La2YMn4Sn4 [Immm] was studied in PBEsol (remark: not the ground state), where its magnetic moment equals 1.26 μB per atom. gamma′-trinickel aluminide (+1% (001) biaxial strain) was studied in PBEsol, where its theoretical bandgap energy equals 0.00 eV. Experimentally, unstrained Ni3Al (Cu3Au type, Pm-3m) has a band gap of 0 eV (a metal, no gap). A15 Nb₃Si (+2.4% (111) biaxial strain) was studied in HSE12, where its theoretical bandgap energy equals 0.00 eV. As measured, unstrained Nb3Si (A15, Pm-3n) has a band gap of 0 eV (a metal, no gap). Within BLYP, In₄B₂Sb₃As₃ [P4̄m2, no. 115] is found to have an electronic density of states near the Fermi level (within about 0.4 eV) of 0.168 states/eV per atom. Within PBEsol, PtPd₄RuSi₃ [Amm2, no. 38] is found to have a crystallographic density Dx of 10.62 g/cm³, an avg. NN distance rNN of 2.417 angstrom, an a of 3.620 angstrom, a b-axis length of 10.38 angstrom, a length of lattice vector c of 6.706 angstrom and a mean distance d_avg of the 4 nearest atoms from the Pt site of 2.430 angstrom. Within HSEsol, Cu₄CoNb [F4̄3m, no. 216] (-1.5% (001) biaxial strain) (remark: doubtful: the average over energy may be far from the value at the Fermi level itself, and can even change the other way) is found to have an electronic density of states near the Fermi level (within about 0.2 eV) of 0.170 states/eV per atom. Within PBEsol+DMFT, Sn₂Cu₃Co₃ [Pmmm, no. 47] is found to have a largest long-lived d-shell local moment in the paramagnetic state of 0.787 μ_B, a maximum equal-time d-shell moment of 1.516 μ_B and a QP mass enhancement of 2.138. KSmSe2 [R-3m] (+2% uniaxial strain along [11-20]) was studied in PBEsol, where its length of lattice vector c equals 22.34 angstrom, its crystallographic density Dx equals 4.837 g/cm³, its avg. NN distance rNN equals 3.006 angstrom, its d_min(K–first shell) equals 3.300 angstrom, its maximum distance from K to its first-shell neighbors equals 3.315 angstrom and its mean strain normal to the load axis equals -0.621 %. Within HSE06, LiNbO3-type magnesium titanium trioxide [R3c, no. 161] (+1.5% uniaxial strain parallel to [11̄00]) is found to have a mean strain normal to the load axis of -0.418 %. C₅H₈F₄N₂O [C2/c, no. 15] (-0.75% (001) biaxial strain) was studied in r²SCAN+rVV10, where its theoretical bandgap energy equals 4.85 eV. Within r²SCAN, AlMgYLa [P4mm, no. 99] (fixed LaYAgAl cell) is found to have an electronic density of states near the Fermi level (within about 0.2 eV) of 0.709 states/eV per atom. Within AM05, strontium trisulfide [P4̄2₁m, no. 113] is found to have a formation energy per atom of -1.21 eV per atom. silicon(IV) oxide [P2₁2₁2₁, no. 19] (-1% (010) biaxial strain) was studied in BEEF-vdW, where its directional harmonic mean hole mass ⟨1/mh*⟩⁻¹ equals 1.991 mₑ. Co₂NiSi₂ [Pmma, no. 51] was studied in vdW-DF3-opt1, where its average volume per atom equals 11.3 A^3/atom. Within SCAN, TiP-type HfAs is found to have a power reflection coefficient at 589 nm of 53.97 %, a refractive index n (λ = 589 nm) of 2.834, an extinction coefficient at 589 nm of 3.151, a refractive index n (λ = 193 nm) of 2.098 and an extinction coefficient at 193 nm of 2.505. beta-gallium monoselenide (-2% uniaxial strain parallel to [112̄0]) was studied in r²SCAN+D3(BJ), where its average volume per atom equals 24.2 A^3/atom. Measurements on unstrained GaSe (P63/mmc) find a volume of 24.13 Å³/atom (diffraction).